Calculated properties

When Li₂TaNbO₆ (space group R3) (uniaxial strain ε = +2.4% along [11-20]) is calculated with GGA-PBEsol, the average volume per atom is 10.7 Å^3/atom. When VIn₃O₆ (space group R3) is calculated with PET-OMat-S (machine-learned potential), the compression modulus is 160 GPa. We ran GGA-PBEsol on MnP-type nickel germanide and found that its average volume per atom is 13.2 Å^3/atom. Experiment gives NiGe (Pnma) a volume of 13.40 Å³/atom (diffraction). We ran GGA-PBE on BAlSb₂ (space group P-4m2) (uniaxial strain ε = -1.2% along [110]) and found that its strain energy is 0.737 meV/atom and its stress along the uniaxial loading direction (positive for tension) is -0.845 GPa. We ran LDA on Fe₅Co₃B₄ (space group Cm) (-0.8% biaxial strain parallel to (010)) (remark: doubtful) and found that its magnetic moment per atom is 0.78 μB/atom. We ran GGA-PBE on ScNbO₄ (scandium niobate) (space group Cmmm) and found that its longest Sc–X distance (X = first-shell neighbor) is 2.170 Å. We ran r²SCAN on Li₂FeO₃ (space group Cmc2₁) (biaxially strained by +2% in the (100) plane, cell otherwise fixed) and found that its calculated band gap is 0.80 eV. We ran AM05 on L12 AuCu3 (space group Pm-3m) (+2% uniaxial strain along [001]) and found that its mean density of states in a window of roughly ±0.2 eV centred on EF is 0.290 states/eV per atom, its ⟨vF⟩ is 8.685 10⁵ m/s, its strain energy is 0.998 meV/atom and its stress along the uniaxial loading direction (positive for tension) is 1.777 GPa. We ran PBE+D3(BJ) on TaSSe (space group P3m1) and found that its mean density of states in a window of roughly ±0.2 eV centred on EF is 0.493 states/eV per atom and its ⟨vF⟩ is 5.357 10⁵ m/s. When TlBiSe₂ (thallium bismuth selenide) (space group R-3m) is calculated with GGA-PBEsol, the average volume per atom is 28.6 Å^3/atom. We ran vdW-DF-C09 on Al₅ZnO₈ (space group F-43m) (remark: doubtful: it includes the strain energy of another functional's geometry) and found that its E_form is -2.93 eV atom⁻¹. When Th₅Sb₃ (space group P6₃/mcm) (at a pressure of 2 GPa) is calculated with r2SCAN+D3(BJ)-ATM, the mean density of states in a window of roughly ±0.4 eV centred on EF is 1.012 states/eV per atom.